## K3NbSeTe3 (space group R3m)
evGW@r2SCAN results
calculated largest Eg near the Fermi energy: 2.795 eV
calculated HOMO-LUMO gap: 2.795 eV

## monoclinic SiWO5 (space group C2/c, No. 15), Si-site Ga, substituted fraction x = 1/4
HSE06 results
calculated largest Eg near the Fermi energy: 3.551 eV
calculated HOMO-LUMO gap: 0.000 eV
net μ_spin per cell: 0.997 μB
maximum local spin moment: 0.109 μB

## Cd3Zn2S2Se3 (space group Cm), As substituting for Se (next to 1 Cd and 3 Zn), 1 in 9
B3LYP results
remark: doubtful: a missing or small moment may come from starting with too little spin, or none
calculated largest Eg near the Fermi energy: 1.362 eV
net μ_spin per cell: 0.000 μB
maximum local spin moment: 0.000 μB

## KTe3O6F (space group R-3)
HSE06 results
calculated largest Eg near the Fermi energy: 4.535 eV
calculated HOMO-LUMO gap: 4.535 eV

## monoclinic Y2Si2O7 (space group P2_1/m, No. 11), Y-site Ti, substituted fraction x = 1/8
SOGGA11-X results
calculated largest Eg near the Fermi energy: 6.361 eV
calculated HOMO-LUMO gap: 6.361 eV
net μ_spin per cell: 1 μB
maximum local spin moment: 0.905 μB

## cubic ZnO (space group Pm-3n, No. 223)
mBJ results
calculated largest Eg near the Fermi energy: 3.052 eV
calculated HOMO-LUMO gap: 3.052 eV
measured: ZnO (P63mc): band gap 3.2 eV (bulk)

## hexagonal La3CuSiS7 (space group P6_3, No. 173), Si-site In, substituted fraction x = 1/4
SG4 results
calculated largest Eg near the Fermi energy: 1.703 eV
calculated HOMO-LUMO gap: 0.000 eV

## Sb2Se2Te (space group R-3m), Lu substituting for Sb, 1 in 14
optB88-vdW results
calculated largest Eg near the Fermi energy: 0.534 eV
calculated HOMO-LUMO gap: 0.534 eV

## shcherbinaite (V2O5)
GW (G0W0 from HSE06) results
calculated largest Eg near the Fermi energy: 3.946 eV
calculated HOMO-LUMO gap: 3.946 eV
measured: optical gap 2.35 eV (layered bulk V2O5, optical measurement from earlier literature)

## monoclinic MgZn3SSe3 (space group Cm, No. 8)
optB88-vdW results
calculated largest Eg near the Fermi energy: 1.613 eV
calculated HOMO-LUMO gap: 1.613 eV

## rhombohedral ScIn3S6 (space group R3, No. 146), In-site Ti (site 1 of 3), substituted fraction x = 1/12
HSE06 results
remark: doubtful
calculated largest Eg near the Fermi energy: 1.660 eV
calculated HOMO-LUMO gap: 1.660 eV

## rhombohedral ScInGa2N4 (space group R-3m, No. 166)
HSE06 results
calculated largest Eg near the Fermi energy: 2.559 eV
calculated HOMO-LUMO gap: 2.559 eV